DFT results

| Compound | Space group | Case | Functional | Result | experiment |
|---|---|---|---|---|---|
| hcp nickel | - | - | GGA-PBE | density of states within about 0.2 eV of the Fermi level 1.946 states/eV per atom; spin polarisation near the Fermi level -83.09 %; largest spin moment on one atom 0.690 μB | Ni (Fm-3m): ordered moment 0.62 μB (for Ni, neutron scattering) |
| ordered Sn₀.₂₅Si₀.₇₅ | P-3m1 | under biaxial strain of -0.5% in the (10-10) plane | PBE0 | computed band gap 1.1 eV | - |